DFT results

According to r2SCAN, MnMg2YH8 (P-3m1) has a volume of 8 Å³/atom.
According to r2SCAN, B$_4$Fe$_2$Mn (Immm) has a volume of 8 Å³/atom.
According to r2SCAN, Co$_2$Te$_2$Y$_7$ (Imm2) has a volume of 27 Å³/atom.
At the r2SCAN+U level, BaCuRuO5 (C2/c) shows a volume of 13 Å³/atom.
At the r2SCAN level, InIr$_2$Ti$_6$ (C2/m) shows a volume of 16 Å³/atom.
At the r2SCAN+U level, CKLiMnO$_7$P (P2$_1$) shows a volume of 13 Å³/atom.
At the r2SCAN level, Ba$_3$CeO$_9$Sn$_2$ (P$\bar{3}$m1) shows a volume of 15 Å³/atom.
At the r2SCAN level, Sc4IrZn3 (P4/mmm) shows a volume of 18 Å³/atom.
According to r2SCAN+U+rVV10, Fe$_2$I$_8$Tc (C2/m) has a volume of 37 Å³/atom.
In the lab, C12H14N2S6 (P-1) shows a volume of 11.54 Å³/atom (150 K, diffraction). According to r2SCAN+rVV10, C12H14N2S6 (P-1) has a volume of 11 Å³/atom.
At the r2SCAN level, GeMnTa (Pnma) shows a volume of 15 Å³/atom.
At the r2SCAN level, Mo$_3$RuV$_3$ (P2$_1$/m) shows a volume of 14 Å³/atom.
At the r2SCAN+rVV10 level, Tl2Ag2ThTe4 (C2/m) shows a volume of 32 Å³/atom.
According to r2SCAN, La5Si2Te (I4/mcm) has a volume of 30 Å³/atom.
According to r2SCAN, Ga$_6$ScZr$_2$ (P6/mmm) has a volume of 18 Å³/atom.
At the r2SCAN level, CsO$_6$OsPa (Imma) shows a volume of 17 Å³/atom.